Computed values

According to r2SCAN meta-GGA, S substituting for Br (next to 2 Be) in CsBeBr3 [Cmc21] (1 in 18) has a calculated widest gap near the Fermi level of 3.806 eV and a calculated gap between filled and empty levels of 1.474 eV.
According to DD-RSH-CAM, ZrTiPt₂Si₂ [R3m] has a calculated widest gap near the Fermi level of 1.551 eV and a calculated gap between filled and empty levels of 1.551 eV.
According to r2SCAN meta-GGA, the Sb(S) defect (next to 2 Hg and 2 Zn) in HgZn₂S₃ [Cm] (1 in every 15 substituted) has a calculated widest gap near the Fermi level of 0.510 eV and a calculated gap between filled and empty levels of 0.227 eV.
At the HISS level, a neutral V-on-S antisite in CsVS2O8 [P-3] (36-atom cell) (remark: doubtful) shows a calculated widest gap near the Fermi level of 2.468 eV.
At the HSE06 hybrid DFT level, PbSnSSe [Cm] shows a calculated widest gap near the Fermi level of 0.494 eV and a calculated gap between filled and empty levels of 0.494 eV.
According to ωB97X, CsC₂N₅ [C2/c] has a calculated widest gap near the Fermi level of 10.62 eV and a calculated gap between filled and empty levels of 10.62 eV.
According to HSE06 hybrid DFT, the Br(I) defect (site 1 of 3) in CsBe₂I₅ [C2] (1 in every 20 substituted) has a calculated widest gap near the Fermi level of 5.149 eV and a calculated gap between filled and empty levels of 5.149 eV.
At the r2SCAN meta-GGA level, Al substituting for In in Sc3InGaN5 [Imm2] (1 in 5) shows a calculated widest gap near the Fermi level of 1.414 eV and a calculated gap between filled and empty levels of 1.414 eV.
At the r2SCAN50 level, the Ge(N) defect (site 1 of 2) in anti-bixbyite zinc nitride (1 in every 16 substituted) shows a calculated widest gap near the Fermi level of 2.979 eV, a calculated gap between filled and empty levels of 2.979 eV, a net spin moment of the cell of 1 μB and a largest spin moment on one atom of 0.288 μB. As measured, Zn3N2 (cubic anti-bixbyite, Ia-3) has an optical gap of 1.31 eV (film, optical transmittance and reflectance).
At the HSE06 hybrid DFT level, Mg₂Cd₂Zn₃O₇ [R3m] shows a calculated widest gap near the Fermi level of 1.768 eV and a calculated gap between filled and empty levels of 1.768 eV.
According to HISS, In₃BN₄ [P6₃mc] has a calculated widest gap near the Fermi level of 1.952 eV and a calculated gap between filled and empty levels of 1.952 eV.
According to B1WC, the Ni(Zn) defect in ilmenite-type zinc metasilicate [R3̄] (1 in every 8 substituted) has a calculated widest gap near the Fermi level of 4.696 eV, a calculated gap between filled and empty levels of 4.696 eV, a net spin moment of the cell of 2 μB and a largest spin moment on one atom of 1.681 μB.
According to HSE06 hybrid DFT, the O(S) defect in Li₂CuAsS₄ [I4̄2m] (1 in every 20 substituted) has a calculated widest gap near the Fermi level of 2.236 eV and a calculated gap between filled and empty levels of 2.236 eV.
According to mBJ, MgHgSn2As4 [I-4] has a calculated widest gap near the Fermi level of 0.425 eV and a calculated gap between filled and empty levels of 0.425 eV.
According to AM05, the neutral Xeᵢ defect in Cu₂HfSSe₂ [P1̄] (periodic cell with 24 atoms) has a calculated widest gap near the Fermi level of 0.353 eV and a calculated gap between filled and empty levels of 0.202 eV.
At the HSE06 hybrid DFT level, the S(O) defect in BaBi₂O₆ [P3̄1m] (1 in every 18 substituted) shows a calculated widest gap near the Fermi level of 2.090 eV and a calculated gap between filled and empty levels of 2.090 eV. When undoped BaBi2O6 (P-31m) is measured, the band gap is 2.6 eV (powder, 295 K, diffuse reflectance).